{"formula": "AuSbS", "sg": "C2/m", "xc": "r2SCAN meta-GGA", "density [g/cm³]": 8.125, "mean distance to the nearest neighbour [Å]": 2.551, "lattice constant a [Å]": 11.65, "lattice constant b [Å]": 3.867, "lattice constant c [Å]": 6.546, "β of the conventional cell [°]": 103.5}
{"formula": "Ge3O4", "sg": "Pbam", "xc": "r2SCAN meta-GGA", "density [g/cm³]": 5.151, "mean distance to the nearest neighbour [Å]": 1.927, "lattice constant a [Å]": 7.406, "lattice constant b [Å]": 8.431, "lattice constant c [Å]": 2.911, "mean distance from the Ge site to its first shell of neighbours [Å]": 2.068}
{"formula": "SnGe2", "sg": "C2221", "xc": "r2SCAN meta-GGA", "density [g/cm³]": 6.038, "mean distance to the nearest neighbour [Å]": 2.554, "lattice constant a [Å]": 8.737, "lattice constant b [Å]": 8.877, "lattice constant c [Å]": 7.489, "mean distance from the Sn site to its 4 nearest neighbours [Å]": 2.694}
{"formula": "Hf2ZrPd4Ge2Si2", "sg": "Immm", "xc": "r2SCAN meta-GGA", "density [g/cm³]": 9.936, "mean distance to the nearest neighbour [Å]": 2.576, "lattice constant a [Å]": 3.981, "lattice constant b [Å]": 6.823, "lattice constant c [Å]": 13.23, "mean distance from the Pd site to its 10 nearest neighbours [Å]": 2.714}
{"formula": "K2HfCu2S4", "sg": "C2/m", "xc": "HSE06 hybrid DFT", "density [g/cm³]": 4.553, "mean distance to the nearest neighbour [Å]": 2.538, "lattice constant a [Å]": 13.95, "lattice constant b [Å]": 3.795, "lattice constant c [Å]": 7.471, "β of the conventional cell [°]": 109.2}
{"formula": "chlorine", "sg": "Cmce", "xc": "HSE06+D3", "density [g/cm³]": 1.867, "mean distance to the nearest neighbour [Å]": 1.971, "lattice constant b [Å]": 4.471, "lattice constant c [Å]": 8.386, "shortest distance from Cl to another atom [Å]": 1.971, "lab value": "density = 2030 kg/m³ (solid, solid at low temperature), a = 6.29, b = 4.5, c = 8.21 Å (diffraction, on the paper's own axes)"}
{"formula": "SrMg2Pt", "sg": "Cmcm", "xc": "r2SCAN meta-GGA", "density [g/cm³]": 5.532, "mean distance to the nearest neighbour [Å]": 2.852, "lattice constant a [Å]": 4.337, "lattice constant b [Å]": 11.29, "lattice constant c [Å]": 8.122, "mean distance from the Pt site to its 9 nearest neighbours [Å]": 2.915}
{"formula": "Zr3Pt2NiSi3", "sg": "P3m1", "xc": "r2SCAN meta-GGA", "density [g/cm³]": 8.225, "mean distance to the nearest neighbour [Å]": 2.562, "lattice constant a [Å]": 4.250, "lattice constant c [Å]": 10.41, "mean distance from the Zr site to its first shell of neighbours [Å]": 2.722}
{"formula": "Sc4LiCu2Zn", "sg": "R-3m", "xc": "r2SCAN meta-GGA", "density [g/cm³]": 4.368, "mean distance to the nearest neighbour [Å]": 2.832, "lattice constant a [Å]": 4.661, "lattice constant c [Å]": 22.99, "mean distance from the Li site to its 8 nearest neighbours [Å]": 2.887}
{"formula": "PdCuSbSeS", "sg": "Cmc21", "xc": "r2SCAN meta-GGA", "density [g/cm³]": 6.625, "mean distance to the nearest neighbour [Å]": 2.386, "lattice constant a [Å]": 3.958, "lattice constant b [Å]": 16.39, "lattice constant c [Å]": 6.222, "mean distance from the Sb site to its 4 nearest neighbours [Å]": 2.588}
{"formula": "potassium nickel trichloride", "sg": "Pm-3m", "xc": "r2SCAN meta-GGA", "remark": "not the ground state; doubtful", "density [g/cm³]": 3.220, "mean distance to the nearest neighbour [Å]": 2.556, "lattice constant a [Å]": 4.722, "mean distance from the Ni site to its 6 nearest neighbours [Å]": 2.361}
{"formula": "CeAg3Bi2", "sg": "P-3m1", "xc": "DFT (PBEsol)", "density [g/cm³]": 10.40, "mean distance to the nearest neighbour [Å]": 2.937, "lattice constant a [Å]": 4.718, "lattice constant c [Å]": 7.303, "mean distance from the Bi site to its 10 nearest neighbours [Å]": 3.134}
{"formula": "Rh3Ni", "sg": "P63/mmc", "xc": "DFT (PBEsol)", "density [g/cm³]": 11.81, "mean distance to the nearest neighbour [Å]": 2.608, "lattice constant a [Å]": 5.286, "lattice constant c [Å]": 4.269, "mean distance from the Ni site to its 12 nearest neighbours [Å]": 2.628}
{"formula": "Cu2ZnHfS4", "sg": "P-42m", "xc": "r2SCAN meta-GGA", "density [g/cm³]": 5.268, "mean distance to the nearest neighbour [Å]": 2.323, "lattice constant a [Å]": 5.442, "lattice constant c [Å]": 5.314, "mean distance from the Hf site to its 4 nearest neighbours [Å]": 2.406}
{"formula": "Ag5NiSn2", "sg": "R3m", "xc": "r2SCAN meta-GGA", "density [g/cm³]": 9.754, "mean distance to the nearest neighbour [Å]": 2.761, "lattice constant a [Å]": 4.650, "lattice constant c [Å]": 22.79, "mean distance from the Ag site to its first shell of neighbours [Å]": 2.980}
{"formula": "NbSn3S2Se6", "sg": "P2/m", "xc": "rev-vdW-DF2", "density [g/cm³]": 5.502, "mean distance to the nearest neighbour [Å]": 2.622, "lattice constant a [Å]": 5.986, "lattice constant b [Å]": 3.712, "lattice constant c [Å]": 13.41, "β of the conventional cell [°]": 90.09}